Sn₃Si₅GeC₃ in #8, -3% equibiaxial strain in (001)
functional: HISS+SOC
calculated smallest direct gap: 0.690 eV
E(ε) − E(0): 30.32 meV/atom
average of the two in-plane principal stresses (tension taken as positive): -9.476 GPa

rutile GeO₂
functional: r²SCAN+D3(BJ)
softest optical mode frequency at q = 0 (negative if unstable): 164.3 cm^-1
⟨ε∞⟩: 3.984
isotropically averaged refractive index n(λ → ∞): 1.996
optical anisotropy Δn (ne − no): 0.081
expt.: electronic permittivity 4.4 (along c), refractive index 2.016 (crystalline, 6-coordinated Ge, at 589 nm, mean over crystal directions if anisotropic); GeO2 (hexagonal, P3121): size of the birefringence 0.04

Sn₅PbS₆ in #12
functional: DFT-LDA
remark: doubtful: it includes the strain energy of another functional's geometry
formation energy from the elements: -0.5 eV/atom

GaTaOCl₄ in #5
functional: r²SCAN
remark: doubtful: it includes the strain energy of another functional's geometry
formation energy from the elements: -1.7 eV/atom

Fr2KScI6 in Fm-3m
functional: SCAN+rVV10
calculated smallest direct gap: 2.730 eV

AlRuO₄ in #14
functional: r²SCAN
remark: doubtful
G_Hill: 109.3 GPa
Hill Young's modulus EH: 282.9 GPa
νH: 0.293
isotropic aggregate VP: 8.325 km s⁻¹
transverse sound velocity vt of the polycrystalline aggregate: 4.500 km s⁻¹
θD^el: 697.7 K

Sn₂Pb₃SeTe₄ in #166, +1.6% equibiaxial strain in (112̄0)
functional: GGA-PBEsol
volume per atom: 32 Å³/atom

Al₆Rh₄TiTa in #139
functional: SCAN
calculated band gap: 0.0 eV

IrPS in #198
functional: GGA-PBEsol
low-frequency dielectric constant: 18

Hg₂ZnAu₆Pt₃ in #35, -2% equibiaxial strain in (100)
functional: r²SCAN
a-axis lattice constant: 4.226 Å
length of lattice vector b: 12.14 Å
unit-cell edge length c: 7.973 Å
crystal density: 18.13 g/cc
mean nearest-neighbour (NN) spacing: 2.746 Å
minimum first-shell distance around Hg: 2.758 Å

vacancy-ordered double perovskite WRb₂Cl₆ in #225
functional: GGA-PBEsol
remark: doubtful
resistivity ρ at 300 K: 92 uOhm cm

MgCdO2 in Pmmn
functional: r²SCAN+rVV10
calculated band gap: 1.6 eV

Sr2CN2ClBr in Cm
functional: GGA-PBEsol
electron effective mass: 0.44 m₀

PtCuPd₄Fe₂ in #65, under an applied pressure of 16 GPa
functional: GGA-PBEsol
remark: without LO-TO splitting
highest optical phonon frequency at Γ: 290 cm^-1

MoMgSrRaO₆ in #216
functional: HSE
νH: 0.257
isotropic aggregate VP: 5.931 km s⁻¹
transverse sound velocity vt of the polycrystalline aggregate: 3.391 km s⁻¹
θD^el: 476.4 K

ordered HfSe₁.₅Te₀.₅ in #156
functional: r²SCAN+D3(BJ)
volume per atom: 27 Å³/atom

NaAgCdGeSe4 in I-4
functional: r²SCAN+D3(BJ)-ATM
remark: doubtful
⟨ε∞⟩: 6.202
isotropically averaged refractive index n(λ → ∞): 2.490

PtZrVS₆ in #156
functional: HSE06+D3(BJ)
remark: without LO-TO splitting
highest optical phonon frequency at Γ: 396 cm^-1

LiTaSe2 in P-6m2
functional: DFT-LDA
calculated band gap: 0.5 eV

ZrMoSi in Pnma
functional: DFT-LDA
near-Fermi-level density of states (DOS, window half-width ≈ 0.4 eV): 0.491 states/eV per atom

CaMgSi3 in Pmn21
functional: DFT-LDA
remark: doubtful: it includes the strain energy of another functional's geometry
formation energy from the elements: -0.1 eV/atom

Pd2AgSn in P4/mmm, on the lattice of Au2AgSn
functional: GGA-PBEsol
remark: doubtful
avg. Fermi velocity vF: 6.842 10⁵ m/s

CuBa in #166
functional: HSE
near-Fermi-level density of states (DOS, window half-width ≈ 0.2 eV): 0.545 states/eV per atom

CdLiSeCl in #160
functional: TASK
remark: doubtful
harmonic mean of the directional hole effective masses: 0.453 m₀